Calculated properties

Ba3Sr2Ca4Mg3Si6O24 (P3) was studied in r²SCAN, where its calculated density equals 4.29 g/cm³, its energy above the lowest-energy combination of other phases equals 5 meV/atom and its atomization energy per atom equals 6.10 eV per atom.
Within r2SCAN+rVV10, cubic SrZrO₃ is found to have an E_form of -3.6 eV per atom. Experimentally, SrZrO3 (Pnma) has a formation enthalpy of -422.6 kcal/mol (298 K).
Within r²SCAN, Ta₄₄PdB₉₀ (C2/m) is found to have a calculated density of 12.19 g/cm³, an atomization energy per atom of 7.41 eV per atom and a DOS at the Fermi level of 0.30 per eV per atom.
The Oᵢ defect in NiGe₆₄ (R3̄m) was studied in r²SCAN (remark: with the framework broken), where its O–host binding energy for a single guest atom equals 1.62 eV.
Within r²SCAN, Fe₃Ni₁₂Ge (P4/mmm) (remark: the magnetic order is undecided) is found to have a net magnetization of 1.1 μ_B/atom.
Sr₂VCl₆ (P2₁/c) was studied in r²SCAN, where its average volume per atom equals 25 Å³/atom.
SrCo₄O₈ (R3̄m) was studied in HSE, where its calculated smallest direct gap equals 2.41 eV, its calculated density equals 4.72 g/cm³ and its energy above the lowest-energy combination of other phases equals 58 meV/atom.
Within r²SCAN, MgZr₂In₅ (P4/mmm) is found to have a B0 of 81 GPa.
Within r2SCAN+rVV10, RbSb₂Se₄ (P1̄) is found to have a rigidity modulus of 12 GPa and a Young's modulus E of 30 GPa.
Within the study of adsorption in HSE06 (starting from r2SCAN's structures), the (10-10) surface of Hf3Ti2Al3 (P63/mcm) is found to have a N adsorption energy (HSE06) of -3.33 eV.
Within the study of a defect (r2SCAN, against HSE06's band edges), the W_Ta defect in ZrTaN₃ (Pnma) is found to have a formation energy of the defect with the Fermi level at mid-gap, under growth conditions that favour it of -0.11 eV and a defect formation energy at mid-gap on the lowest-energy site under the most favorable growth conditions of -0.11 eV.
ZnZrN2 (I-42d) was studied in r²SCAN, where its calculated band gap equals 2.3 eV.
Within HSE, TbCoSc₆I₁₂ (R3̄) (remark: 4f levels left out) is found to have a calculated smallest direct gap of 1.08 eV and a calculated Eg (with SOC) of 1.02 eV.
LaCoGe₂ (Cmcm) was studied in r²SCAN, where its rigidity modulus equals 54 GPa and its Young's modulus E equals 136 GPa.
Within r2SCAN+rVV10, the (101̄0) surface plane of PtBrCl (R3̄m) is found to have a specific surface energy of 0.2 J m⁻².
Within r²SCAN, the (001) surface plane of YFe₂Si₂ (I4/mmm) is found to have a vacuum work function of 2.5 eV.
LuGaO₃ (P6₃/mmc) was studied in r²SCAN, where its calculated density equals 8.16 g/cm³, its energy above the lowest-energy combination of other phases equals 36 meV/atom and its atomization energy per atom equals 6.11 eV per atom. Measurements on LuGaO3 (phase not stated) find a density of 8.8 g/cm³.
TaBeZn (Imma) was studied in r²SCAN, where its calculated density equals 10.87 g/cm³, its energy above the lowest-energy combination of other phases equals 36 meV/atom, its atomization energy per atom equals 4.58 eV per atom and its DOS at the Fermi level equals 0.35 per eV per atom.
Within a fit to the RPA's screening (on r2SCAN's bands), In₃GaSb₄ (I4̄2m) is found to have an inverse screening length μ of 1.11 Å⁻¹.
Si₂Se (Pmmn) was studied in r²SCAN, where its calculated density equals 3.26 g/cm³, its energy above the lowest-energy combination of other phases equals 169 meV/atom and its atomization energy per atom equals 4.05 eV per atom.
Mg2HgZnSe4 (I-42m) was studied in G0W0@r2SCAN (with r2SCAN's spin-orbit coupling added), where its calculated Eg^dir (G0W0+SOC) equals 2.44 eV and its calculated energy of the minimum direct gap above Eg in G₀W₀ with SO coupling equals 0.00 eV.
Ag₃O₄ (P2₁/c) was studied in r²SCAN, where its B0 equals 80 GPa.
Within r2SCAN+rVV10, the Alᵢ defect in HgCdTe₂ (P4̄m2) is found to have an effective volume of one added aluminum atom of 37.4 Å³ and a change in total cell magnetisation on addition of one aluminum atom of 0.00 Bohr magnetons.
LiAlSi (F-43m) was studied in r²SCAN, where its average volume per atom equals 17 Å³/atom. In the lab, it shows a volume of 17.38 Å³/atom (diffraction).